Computed values

formula  space group  system  functional  remark  result  expt.
LiMg2Pt  Fm-3m  -1% biaxial strain in the (001) plane  PET-OMAD-S (machine-learned potential)  without LO-TO splitting  highest Γ-point phonon frequency 366 cm-1  -
trigonal WReS4  P-3m1  -  PBEsol  doubtful  electronic DOS in a window of about ±0.4 eV centered on the Fermi energy 0.445 states/eV per atom  -
orthorhombic IrVCrC2  Pnnm  -  PBE  -  net magnetization 0.00 μB/atom  -
tetragonal InY2N3  I4/mmm  -  PBEsol  without LO-TO splitting  highest Γ-point phonon frequency 561 cm-1  -
orthorhombic ordered Si0.5Sn0.5O2  Cmmm  -  RPBE  -  V/N 10.4 Å³ per atom  -
thenardite (Na2SO4)  Fddd  -  RPBE  doubtful  hole effective mass (harmonic mean over directions) 4.308 mₑ  -
monoclinic Ni3Pd  C2/m  [001] axis strained uniaxially by +1.6%  PBE  -  calculated electronic band gap 0.00 eV  -
orthorhombic Au2O3  Fdd2  external pressure of 6 GPa  PBE  -  V/N 13.1 Å³ per atom  Au2O3 (Fdd2) at ambient pressure: volume = 12.95 Å³/atom (diffraction)
SnPb2S3  Immm  +3% biaxial strain in the (001) plane  PET-MAD-S 1.6 (machine-learned potential)  -  ΔE vs. the undeformed cell 13.25 meV/atom; average of the two in-plane principal stresses (tension taken as positive) 2.628 GPa  -
TaTe2  -  sheet  LDA  -  vacuum work function 5.14 eV  -
monoclinic TaLaBa2O6  C2/m  +1% (001) biaxial strain  PBEsol  -  a 10.58 Å; length of lattice vector b 6.121 Å; unit-cell parameter c 6.131 Å; crystallographic density D_x 7.109 g/cc; mean nearest-neighbour distance 2.175 Å; shortest O–X distance (X in the first shell) 2.006 Å  -
tetragonal ordered In0.8Al0.2As  I-4  -  SevenNet-0 (machine-learned potential)  -  E_f -0.28 eV per atom  -
Ga3PAs2  P63mc  -0.8% biaxial strain in the (10-10) plane  HSE06@PBE  -  calculated minimum direct band gap 1.450 eV  -
cubic InS  Fm-3m  -  PBE  -  electronic DOS g(E_F) 0.527 states/eV per atom; average v_F 7.452 10⁵ m/s  -
tetragonal GdOBr  P4/nmm  -1% (001) biaxial strain  LDA  -  net magnetization 2.33 μB/atom  -
trigonal AgNaCl2  P3m1  -  PBE+SOC  -  effective mass of electrons 0.40 mₑ  -
Ni2OSI2  Pmm2  +2.4% shear strain between [010] and [001]  LDA  doubtful: it relaxed to a cell whose proportions differ from the given one's by over 8%  ΔE vs. the undeformed cell 0.135 meV/atom; τ_shear 0.117 GPa  -
Sn2S3Te  -  sheet  WC  doubtful: the cells may differ in a second way, such as a distortion that only some of them made, so their differences needn't come from the stated change  calculated electronic band gap 0.00 eV  -
monoclinic SbAs7  Pm  +1% (100) biaxial strain  PBE+D3(BJ)  -  V/N 22.2 Å³ per atom  -
tetragonal Al3PAs2  I-4m2  [100] axis strained uniaxially by -0.75%  GW (G0W0@PBE)  -  calculated minimum direct band gap 2.476 eV  -
hexagonal Sn3Pt2  P6_3/mmc  -  r²SCAN  -  E_f -0.51 eV per atom  -
monoclinic ordered Ga0.625Al0.375As0.5Sb0.5  Cm  [100] axis strained uniaxially by +1%  LDA  -  V/N 25.2 Å³ per atom  -
trigonal AlGa2Sb3  P3m1  -  PBE  doubtful: it includes the strain energy of another functional's geometry  E_f -0.16 eV per atom  -
cubic Si3Sb4  Fd-3m  -  r²SCAN  -  electronic DOS in a window of about ±0.4 eV centered on the Fermi energy 0.577 states/eV per atom  -
tetragonal ordered In0.8Ga0.2P  I-4m2  -  PET-OMAD-S (machine-learned potential)  -  bulk modulus B 68 GPa  -
SiGe5N8  Pm  +0.75% biaxial strain in the (010) plane  LDA  doubtful  hole effective mass (harmonic mean over directions) 6.780 mₑ  -
rhombohedral PbBeSTe  R3m  [11-20] axis strained uniaxially by -2.4%  vdW-DF-cx  doubtful  electronic DOS in a window of about ±0.2 eV centered on the Fermi energy 0.263 states/eV per atom  -
orthorhombic LiCs2Te3  Cmcm  -  PET-OMat-S (machine-learned potential)  -  E_f -0.80 eV per atom  -
trigonal ordered Ga0.5In0.5As  P3m1  using the GaInP2 cell parameters  PBE0  -  calculated minimum direct band gap 1.802 eV  unstrained Ga0.5In0.5As (alloy, F-43m): band gap = 0.75 eV
monoclinic ordered Hf0.5Zr0.5O2  P2_1/m  +1.2% (010) biaxial strain  PBE  -  distance from hafnium to the furthest atom in its first coordination sphere 2.089 Å; lattice strain perpendicular to the (010) planes -0.934 %  -
PI3  R-3  -0.5% uniaxial strain along [1-100]  LDA  doubtful: this method may have relaxed the cell to another structure than the given one  V/N 32.8 Å³ per atom  -
rhombohedral AlLaO3  R-3c  -  GW (G0W0@PBE)  -  calculated minimum direct band gap 5.891 eV  band gap = 5.6 eV (single crystal, optical measurement)